Calculated properties

Task: estimate the PBE result for a neutral Au-on-Zn antisite in AuLiZn2 (Fm-3m) (32-atom cell).
Answer: mean outward NN displacement Δr around the defect 0.043 angstrom and maximum host-atom displacement 0.100 angstrom

Task: estimate the PBE result for a Ge_Al center (site 3 of 3) in Al3GaInAs5 (R3m) (sublattice concentration 1/12).
Answer: cell length a 4.133 angstrom, lattice parameter c 50.46 angstrom, mean distance between the dopant and its 4 nearest neighbours 2.566 angstrom and volume change per atom 0.787 %

Measurements on SnS2 (P-3m1) find an electron affinity of 4.2 eV.
Task: estimate the PBE+D3(BJ) result for a freestanding sheet of 4H-SnS2 (thickness of 4 layers) (remark: doubtful).
Answer: EA 5.33 eV

Task: estimate the r2SCAN result for a Nb_W× center in WNbSi4 (Cmmm) (36 atoms per supercell).
Answer: average DOS within approximately ±0.4 eV of the Fermi level 0.253 states/eV per atom

Q: What does AM05 give for the ScBa2CAs (11-20) surface (P-6m2) (slab thickness = 6.3 Å)?
A: The electron work function is 1.84 eV.

Task: estimate the PBE result for the (11-20) surface of CoAg (P-6m2) (6.8 Å film).
Answer: average DOS within approximately ±0.2 eV of the Fermi level 1.135 states/eV per atom, spin polarization near E_F -66.23 % and largest local spin magnetic moment μ_spin 1.848 μ_B

Task: estimate the PBEsol result for a freestanding sheet of Hf3TeSe2S3.
Answer: IP 5.52 eV

Task: estimate the MS2 result for a Bi_Nb center (site 1 of 2) in Nb4TaN5 (P-6m2) (doped with 25% bismuth).
Answer: average DOS within approximately ±0.4 eV of the Fermi level 0.305 states/eV per atom

Experimentally, MgO (Fm-3m) has a formation enthalpy of -601.7 kJ/mol (298 K, Kubaschewski thermochemical tables).
Q: What does r2SCAN+D4 give for B3 MgO (remark: doubtful: it includes the strain energy of another functional's geometry)?
A: The formation energy is -2.92 eV/atom.

Task: estimate the PBE result for the (11-20) surface of O3-NaCoO2 (R-3m) (5.8 Å film).
Answer: EA 3.14 eV

As measured, Ga (Cmce) has a work function of 4.12 eV (photoelectric).
Task: estimate the r2SCAN result for the (010) surface of Ga (Cmce) (3.9 Å film).
Answer: electron work function 4.18 eV

Task: estimate the r2SCAN+rVV10 result for a freestanding sheet of GaInS2 (P-3m1) (thickness of 3 layers).
Answer: cleavage energy E_cl 0.26 J m-2

Q: What does PBE give for the CuPt-ordered Ga2PAs (11-20) surface (slab thickness = 6.0 Å)?
A: The specific surface energy is 0.68 J m-2.

Task: estimate the SevenNet-l3i5 (machine-learned potential) result for Ni3Co4Mn (P-4m2).
Answer: isotropic shear modulus μ (Hill approximation) 93.98 GPa, VRH-averaged elastic modulus E 238.2 GPa, elastic stiffness c11 228.2 GPa, elastic stiffness c12 132.6 GPa, elastic stiffness c13 141.9 GPa and elastic stiffness c33 249.2 GPa

Q: What does MACE-MPA-0 (machine-learned potential) give for a Li_i× center in Cd6S5Se (P3m1) (pure-element reservoirs, 36-atom supercell)?
A: The defect formation energy is -0.69 eV.

Experiment gives SnO2 (P42/mnm) an ionisation energy of 7.9 eV.
Q: What does HSE06@PBE give for the (100) surface of rutile SnO2 (P42/mnm) (9.7 Å film)?
A: The IP is 9.41 eV.

Q: What does r2SCAN give for the (11-20) surface of wurtzite MgTe (P63mc) (11.5 Å film)?
A: The EA is 2.94 eV.

Q: What does LDA give for NiPt2Fe (P4/mmm)?
A: The average DOS within approximately ±0.4 eV of the Fermi level is 1.285 states/eV per atom, the spin polarization near E_F is -22.88 % and the largest local spin magnetic moment μ_spin is 2.847 μ_B.

Q: What does PBEsol give for the (010) surface of CoNi2Al3 (P21/m) (6.0 Å film)?
A: The average DOS within approximately ±0.2 eV of the Fermi level is 0.577 states/eV per atom.

Q: What does PBEsol give for a Cl_Se center in a sheet of TaSe2 (doped with 12.5% chlorine)?
A: The separation of the outermost nuclei along the surface normal is 3.403 angstrom, the mean distance between the dopant and its 3 nearest neighbours is 2.567 angstrom and the per-atom area change ΔA/A_0 is -1.394 %.

Task: estimate the PET-OMAD-S (machine-learned potential) result for a C_i× center in Hf4SiCN2 (C2/m) (pure-element reservoirs, 24-atom supercell).
Answer: defect formation energy 0.82 eV

Measurements on SiC (phase not stated) find a band gap of 2.86 eV (single crystal, 300 K, optical absorption).
Task: estimate the PBE+D3 result for SiC (P6_3/mmc).
Answer: calculated band-gap energy 0.00 eV

Task: estimate the PBE result for a V_S× center in Zn2SSe (P-4m2) (pure-element reservoirs, 32-atom supercell).
Answer: defect formation energy 3.51 eV

Q: What does r2SCAN give for the orthorhombic Cu2GeSe3 (100) surface (slab thickness = 4.0 Å)?
A: The IP is 4.94 eV.